First-principles data

lutetium iron oxide Lu3FeO6 (Cmc2_1)
functional: GGA-PBEsol
volume: 12 Å³ per atom

Ag3Sn intermetallic (P6_3/mmc), -1.6% (10-10) biaxial strain
functional: DFT-LDA
remark: doubtful
density of states within about 0.2 eV of the Fermi level: 0.268 states/eV per atom

strontium lead tin oxide SrPbSn2O6 (I-42m)
functional: GGA-PBEsol
volume: 13 Å³ per atom

calcium ruthenium gold oxide Ca2RuAuO6 (R3)
functional: GGA-PBEsol
density: 6.424 g/cm³
mean distance to the nearest neighbour: 2.027 Å
lattice constant a: 5.592 Å
lattice constant c: 13.58 Å
mean distance from the Au site to its 6 nearest neighbours: 2.193 Å

Sc3Hf2TaCo6 intermetallic (Cmmm)
functional: GGA-PBEsol
net moment: 0.3 μB per atom

AlIn2NAs2 (P-3m1)
functional: BEEF-vdW
theoretical band gap: 0.0 eV

magnesium titanium oxide MgTi2O4 (Fd-3m)
functional: GFN1-xTB (tight binding)
volume: 9 Å³ per atom

gold tin arsenide Au5SnAs2 (Immm)
functional: GGA-PBEsol
volume: 19 Å³ per atom

cesium lead zinc sulfide Cs2PbZn2S4 (C2/m)
functional: SCAN
theoretical smallest direct gap: 2.086 eV

Co7Ru intermetallic (I4/mmm)
functional: r²SCAN
energy of formation: 0.0 eV per atom

lanthanum nickel platinum oxide La4Ni3PtO10 (P-1), (001) biaxial strain, ε∥ = -3%, ε⊥ = 0
functional: SevenNet-l3i5 (machine-learned potential)
energy relative to the unstrained cell: 19.31 meV/atom
mean in-plane stress, positive in tension: -8.691 GPa

C8H4Cl2N2 (C2/c), under 4 GPa pressure
functional: DFT-LDA
theoretical smallest direct gap: 2.249 eV

PtHf3S4Te4 (P2/m), +3% (100) biaxial strain
functional: rev-vdW-DF2
density of states within about 0.4 eV of the Fermi level: 0.309 states/eV per atom
energy relative to the unstrained cell: 14.18 meV/atom
mean in-plane stress, positive in tension: 2.905 GPa

ferric antimonate (I4_1md)
functional: AM05
largest spin moment on one atom: 3.732 μB

TiHf2SiC4 (P3m1), ordering with P3m1 symmetry, 30% of pairs unlike
functional: GGA-PBEsol
hole mass (harmonic mean over directions): 1.734 m_e
energy relative to the P3m1 order with 20% unlike pairs: -18.57 meV/atom

Si2H8N2 (P2_1/c), under 2 GPa pressure
functional: evGW0@r²SCAN
theoretical band gap: 5.2 eV

CuZnGa2 intermetallic (Cmcm)
functional: HSE12+SOC
theoretical band gap: 0.0 eV

tantalum(IV) oxide (I4_1/a), +1.5% shear, axes [110] and [001]
functional: r²SCAN
hole mass (harmonic mean over directions): 2.542 m_e
energy relative to the unstrained cell: 0.861 meV/atom
shear stress: 1.556 GPa

AgCs5O2Te (P4/mmm)
functional: TPSS
energy of formation: -1.0 eV per atom

Sr2In6Cd intermetallic (P-3m1)
functional: GGA-PBEsol
remark: without LO-TO splitting
top optical phonon: 150 cm⁻¹

CBr2Se4 (Pna2_1)
functional: rVV10
volume: 27 Å³ per atom
measured: volume = 26.82 Å³/atom (diffraction)

W2SSe2Te (P3m1), -0.8% (0001) biaxial strain
functional: GW (G0W0 from r²SCAN)
theoretical band gap: 1.3 eV

W4Se5S3 (Cm), uniaxial strain ε = -0.75% along [010]
functional: r²SCAN+D3(BJ)
energy relative to the unstrained cell: 0.766 meV/atom
uniaxial stress, positive in tension: -1.626 GPa

P3Cl14Br (I4/m)
functional: r²SCAN+rVV10
remark: doubtful: it includes the strain energy of another functional's geometry
energy of formation: -0.8 eV per atom